As1 Ba3 Br2 Cl1 (#123) / revPBE0 / theoretical band gap 2.36 eV
CuZnGaO3 (P3m1) / v2-sregTM / density of states within about 0.2 eV of the Fermi level 0.820 states/eV per atom
Mo1 Ru2 Ti1 (#123), biaxially strained by +0.8% in the (100) plane / AM05 / mean Fermi velocity 4.207 10⁵ m/s
Ba2 Cu1 O6 U1 (#139) / hybrid DFT (HSE06) / magnetic moment 0.10 μB per atom
strontium zinc oxide (#166) / DSH / theoretical smallest direct gap 5.860 eV; vs measured: SrZnO2 (Pnma): band gap 3.95 eV (nanostructure, optical absorption edge)
As5 Ga2 In3 (#5), biaxially strained by -1.2% in the (100) plane / r2SCANh / theoretical band gap 0.87 eV
CaAu5Pb2 (Immm) / DFT (r2SCAN) / density of states within about 0.2 eV of the Fermi level 0.302 states/eV per atom
Cu1 Ga1 Mg1 Pt1 (#216) / DFT (r2SCAN) / formation energy -0.50 eV per atom
barium selenide (#194) / DFT (r2SCAN) / elastic constant C33 88.50 GPa / elastic constant C44 21.92 GPa / Poisson's ratio (Hill average) 0.272 / longitudinal speed of sound in a polycrystal 3.602 km/s / transverse speed of sound in a polycrystal 2.017 km/s / elastic Debye temperature 201.8 K
Co6 Mo1 Ti1 (#187), -3% biaxial (0001) strain at constant perpendicular cell length / SCAN / theoretical band gap 0.00 eV
La7 O12 Y1 (#6), biaxially strained by +0.8% in the (001) plane / hybrid DFT (HSE06) / theoretical smallest direct gap 4.168 eV / energy relative to the unstrained cell 1.103 meV/atom / mean in-plane stress, positive in tension 1.592 GPa
Fe1 Mn2 Ni8 Pt1 (#8) / DFT-PBEsol / bulk modulus 214 GPa